Q: What does PET-OMat-S (machine-learned potential) give for NiIn4AuSn4 (C2) (remark: without LO-TO splitting)?
A: The maximum zone-center phonon frequency (no LO-TO splitting) is 174 cm⁻¹.

Task: estimate the GGA-PBEsol result for LaLuO3 (R-3c) (at 4 GPa).
Answer: length of lattice vector a 5.904 Å, c 14.05 Å, density 8.502 g/cm³, mean nearest-neighbour distance 2.195 Å, d_min(La–first shell) 2.297 Å and longest La–X distance (X = first-shell neighbor) 2.297 Å

Q: What does r²SCAN give for cubic perovskite BaIrO3?
A: The electronic DOS in a window of about ±0.2 eV centered on the Fermi energy is 0.778 states/eV per atom.

In experiments on Sc2O3 (Ia-3), the highest zone-centre phonon is 669 cm⁻¹ (powder, Raman).
Task: estimate the GGA-PBEsol result for Sc2O3 (R-3c) (remark: without LO-TO splitting).
Answer: maximum zone-center phonon frequency (no LO-TO splitting) 638 cm⁻¹

Task: estimate the GGA-PBE result for B2 ScPt.
Answer: electronic DOS in a window of about ±0.2 eV centered on the Fermi energy 0.629 states/eV per atom, average vF 6.868 10⁵ m/s, G_Hill 42.18 GPa, Hill-averaged Young's modulus 114.9 GPa, elastic stiffness constant C11 177.9 GPa and elastic stiffness constant C12 118.6 GPa

Q: What does r²SCAN give for CoPt2NiSi4 (Pm) ((010) biaxial strain, ε∥ = -3%, ε⊥ = 0) (remark: doubtful)?
A: The strain energy is 35.46 meV per atom.

As measured, unstrained PbS (rocksalt, Fm-3m) has a smallest direct gap of 0.41 eV (300 K, direct).
Q: What does GW (G0W0 from PBE) give for galena (PbS) (Fm-3m) (-0.75% uniaxial strain along [001])?
A: The theoretical Eg (direct) is 0.596 eV.

Q: What does GGA-PBE give for HfGa (P-6m2) (remark: without LO-TO splitting)?
A: The maximum zone-center phonon frequency (no LO-TO splitting) is 213 cm⁻¹.

In the lab, CsVMo2O8 (P-3m1) shows a volume of 18.45 Å³/atom (diffraction).
Q: What does PBE+U give for CsVMo2O8 (P-3m1)?
A: The V/N is 19.6 Å³ per atom.

Q: What does PBE+D3(BJ) give for InGa2P2As (Imm2) (remark: doubtful: it includes the strain energy of another functional's geometry)?
A: The E_form is -0.28 eV/atom.

Q: What does SevenNet-l3i5+D3(BJ) (machine-learned potential) give for MgCd3S2Se2 (Cm) ((001)-plane biaxial strain: -2%)?
A: The V/N is 25.8 Å³ per atom.

Q: What does PBEsol+D3(BJ) give for Cd2SSe (I2_12_12_1) (remark: doubtful: it includes the strain energy of another functional's geometry)?
A: The E_form is -0.56 eV/atom.

Q: What does GGA-PBEsol give for Ti3NbN4 (Pm-3m)?
A: The V/N is 9.6 Å³ per atom.

Task: estimate the r²SCAN result for Ag2Al3 (P-3m1) (-1.5% strain applied along the [0001] axis).
Answer: ⟨ε⊥⟩ 0.333 %

Task: estimate the MACE-MPA-0+D3(BJ) (machine-learned potential) result for LaAsIn2O6 (P-3m1).
Answer: E_form -1.95 eV/atom

Task: estimate the GFN1-xTB (tight binding) result for TiC (P6_3/mmc) ((10-10) biaxial strain, ε∥ = +2%, ε⊥ = 0).
Answer: strain energy 11.81 meV per atom and average in-plane stress (tensile positive) 7.785 GPa